Computed values

cubic zirconium(IV) sulfide(001) slab (space group #227), t$_{film}$ = 5.1 Å; HSE06; calculated smallest direct gap: 2.332 eV
cubic lead diselenide (space group #205); HSE12; calculated smallest direct gap: 1.410 eV
orthorhombic Li$_4$CuNCl$_2$(100) slab (space group #71), t$_{film}$ = 9.0 Å; HSEsol; calculated smallest direct gap: 0.598 eV
BaBiBO4 (space group C2/m); r2SCAN; calculated smallest direct gap: 3.776 eV
orthorhombic Ag$_3$PSe$_4$(100) slab (space group #31), t$_{film}$ = 15.7 Å; HSE12; calculated smallest direct gap: 2.272 eV
monoclinic Cd$_6$SSe$_4$Te(100) slab (space group #5), t$_{film}$ = 6.5 Å; GW (G0W0 from r2SCAN); calculated smallest direct gap: 3.211 eV
trigonal potassium bismuth sulfide(10-10) slab (space group #164), t$_{film}$ = 7.0 Å; sX-LDA; calculated smallest direct gap: 2.279 eV; vs measured: bulk KBiS2 (alloy, Fm-3m): band gap = 1.23 eV (diffuse reflectance)
trigonal titanium platinum nickel germanide (Ti$_3$Pt$_2$NiGe$_3$) (space group #156), (11-20) slab, t$_{film}$ = 8.2 Å; N12-SX; calculated smallest direct gap: 0.413 eV
monoclinic cesium gold selenide (CsAuSe$_3$) (space group #15), (001) slab, t$_{film}$ = 10.6 Å; HISS; calculated smallest direct gap: 2.852 eV
monoclinic bismuth gallium oxide (BiGaO$_3$) (space group #14), (001) slab, t$_{film}$ = 15.1 Å; HSE06; calculated smallest direct gap: 4.275 eV
tetragonal sodium cadmium titanium oxide (Na$_2$CdTiO$_4$) (space group #82), (100) slab, t$_{film}$ = 10.2 Å; r2SCAN; calculated smallest direct gap: 2.885 eV
monoclinic Ba$_2$PdPH(010) slab (space group #11), t$_{film}$ = 8.8 Å; LDA; calculated smallest direct gap: 0.950 eV